monoclinic Cl17FRe6 [Cm, No. 8] was studied in HSE06, where its calculated largest eigenvalue gap in the neighborhood of the Fermi level equals 1.503 eV and its calculated energy gap between occupied and unoccupied states equals 1.503 eV.
The Sn_{Bi} defect in monoclinic Ba5Bi2O2 [C2/m, No. 12] (1/8 substitution) was studied in HSE06, where its calculated largest eigenvalue gap in the neighborhood of the Fermi level equals 0.762 eV, its calculated energy gap between occupied and unoccupied states equals 0.762 eV, its net μ_spin per cell equals 1 μ_B and its largest atomic spin magnetic moment equals 0.363 μ_B.
The Ga_{Al} defect in tetragonal Al2BeN4Si [I-42m, No. 121] (1/16 substitution) was studied in PBEsol, where its calculated largest eigenvalue gap in the neighborhood of the Fermi level equals 3.289 eV and its calculated energy gap between occupied and unoccupied states equals 3.289 eV.
Within PBEsol, a neutral In-on-Al antisite (next to 4 As) in In2Al3PAs4 [I-4m2] (30-atom cell) is found to have a calculated largest eigenvalue gap in the neighborhood of the Fermi level of 0.855 eV and a calculated energy gap between occupied and unoccupied states of 0.855 eV.
Within HSE06, the Re_{Os} defect in monoclinic Br4OsY4 [C2/c, No. 15] (1/4 substitution) (remark: doubtful) is found to have a calculated largest eigenvalue gap in the neighborhood of the Fermi level of 0.949 eV and a net μ_spin per cell of 1 μ_B.
monoclinic Ga2GeMg3O8 [Cm, No. 8] was studied in HSE06, where its calculated largest eigenvalue gap in the neighborhood of the Fermi level equals 4.023 eV and its calculated energy gap between occupied and unoccupied states equals 4.023 eV.
The neutral V_{O} defect (site 4 of 4) in orthorhombic Ba2In2O5 (barium indate) [Pmm2, No. 25] (36-atom supercell) was studied in DD-RSH-CAM, where its calculated largest eigenvalue gap in the neighborhood of the Fermi level equals 3.148 eV and its calculated energy gap between occupied and unoccupied states equals 3.148 eV. Measurements on Ba2In2O5 (Ima2) find an optical gap of 2.94 eV (at an unstated temperature, by diffuse reflectance spectroscopy, on a polycrystal).
Within N12, the Te_{S} defect (site 2 of 3) in trigonal Pb6S5Se [P-3m1, No. 164] (1/15 substitution) is found to have a calculated largest eigenvalue gap in the neighborhood of the Fermi level of 0.603 eV and a calculated energy gap between occupied and unoccupied states of 0.603 eV.
Br substituting for S (site 7 of 12) in GeS2 [Pc] (1 in 24) was studied in HSE06 (remark: doubtful: a missing or small moment may come from starting with too little spin, or none), where its calculated largest eigenvalue gap in the neighborhood of the Fermi level equals 1.697 eV, its calculated energy gap between occupied and unoccupied states equals 0.000 eV, its net μ_spin per cell equals 0.000 μ_B and its largest atomic spin magnetic moment equals 0.000 μ_B. In experiments on undoped GeS2 (phase not stated), the band gap is 3.4 eV.
Within HSE06, the neutral V_{Ge} defect in orthorhombic As2Cs2Ge [Ibam, No. 72] (30-atom supercell) is found to have a calculated largest eigenvalue gap in the neighborhood of the Fermi level of 0.501 eV, a calculated energy gap between occupied and unoccupied states of 0.048 eV, a net μ_spin per cell of 4 μ_B and a largest atomic spin magnetic moment of 0.447 μ_B.
Sc substituting for La (4-fold site) in La3NbO7 [Cmcm] (1 in 12) was studied in HSE06, where its calculated largest eigenvalue gap in the neighborhood of the Fermi level equals 4.366 eV and its calculated energy gap between occupied and unoccupied states equals 4.366 eV. As measured, undoped La3NbO7 (phase not stated) has a band gap of 3.9 eV (powder).
Within vdW-DF2, the Bi_{Sb} defect (8-fold site) in orthorhombic BaCaSb2Zn [Cmc2_1, No. 36] (1/12 substitution) is found to have a calculated largest eigenvalue gap in the neighborhood of the Fermi level of 0.231 eV and a calculated energy gap between occupied and unoccupied states of 0.231 eV.